At the PBE level, sodium monophosphide (P4/mmm) shows a bulk modulus of 46 GPa.
At the LDA level, Pd (Fm-3m) shows a C44 of 82.74 GPa, a Hill-averaged Poisson ratio of 0.392, a speed of sound (longitudinal, polycrystalline) of 4.934 km/s, an isotropic aggregate V_S of 2.082 km/s and a Debye temperature from elastic constants of 290.1 K. In the lab, Pd (Fm-3m) shows a C44 of 72 GPa (cubic, single crystal, 298 K, adiabatic), a Poisson's ratio of 0.39 (296 K, annealed), a longitudinal speed of sound of 4540 m/s (fcc, 293 K), a transverse speed of sound of 1.932 km/s (polycrystal, 293 K) and a Debye temperature of 274 K (compiled low-temperature limit).
At the CHGNet 0.3.0 (machine-learned potential) level, SrFeCO₂ (P4/mmm) (uniaxial [001] strain of -0.75%) shows an E_strain of 0.424 meV atom⁻¹ and a σ_uniaxial (tensile > 0) of -2.226 GPa.
At the PBEsol level, Ga₄AlP₂As₃ (R3m) shows an a-axis length of 3.942 angstrom, a lattice constant c of 48.28 angstrom, a calculated density of 4.542 g cm⁻³, a mean nearest-neighbor separation of 2.394 angstrom, a shortest bond length from Ga to its first coordination sphere of 2.356 angstrom and a d_max from Ga to its first coordination shell of 2.454 angstrom.
At the PBEsol level, PdNi₃In₂ (P6̄m2) ((0001) biaxial strain, ε = -0.5%) shows an a-axis length of 5.019 angstrom, a lattice constant c of 4.320 angstrom, a calculated density of 9.024 g cm⁻³, a mean nearest-neighbor separation of 2.525 angstrom, a shortest bond length from In to its first coordination sphere of 2.510 angstrom and a d_max from In to its first coordination shell of 2.898 angstrom.
According to rev-vdW-DF2, SnGe3Se2Te2 (Pm) (-2% biaxial strain in the (001) plane) has a d_max from Se to its first coordination shell of 3.089 angstrom and an out-of-plane strain normal to (001) of 0.185 %.
At the PBEsol level, Ag₂In₂TeSe₃ (Fmm2) shows a G_H of 14.14 GPa, a VRH-averaged elastic modulus E of 38.84 GPa, a Hill-averaged Poisson ratio of 0.374, a speed of sound (longitudinal, polycrystalline) of 3.454 km/s, an isotropic aggregate V_S of 1.551 km/s and a Debye temperature from elastic constants of 170.3 K.
At the GW (G0W0@PBE) level, HgMgSeTe (R3m) shows a calculated E_g (direct) of 0.883 eV.
At the PBE+U level, Eu₄Au₉Cd₁₃ (P6̄m2) shows an enthalpy of formation of -0.4 eV per atom.
According to MACE-MPA-0 (machine-learned potential), WMoO₆ (P4cc) ((001) biaxial strain, ε = -1.6%) (remark: without LO-TO splitting) has a highest optical phonon frequency at Γ of 1002 cm⁻¹.
According to optB88-vdW, Sn₃Si₇ (I4̄m2) (uniaxial [001] strain of -1.5%) has a DOS within ~0.2 eV of E_F of 0.133 states/eV per atom.
According to MACE-MPA-0 (machine-learned potential), Ta₃NbC₄ (Cmmm) ((001) biaxial strain, ε = +1%) has an average volume per atom of 11 Å³ per atom.
According to WC, Al₄P₃Sb (Amm2) has a hole eff. mass (directional harmonic avg.) of 0.255 m_0.
At the PBE level, LiRhPtBi (F4̄3m) shows a DOS within ~0.2 eV of E_F of 0.897 states/eV per atom and an average v_F of 2.678 10⁵ m/s.
At the PW91 level, tungsten phosphide (P6̄m2) shows an average volume per atom of 15 Å³ per atom. Experimentally, WP (Pnma) has a volume of 14.39 Å³/atom (diffraction).
At the PBEsol level, GaAlSbAs (R3m) shows an enthalpy of formation of -0.2 eV per atom.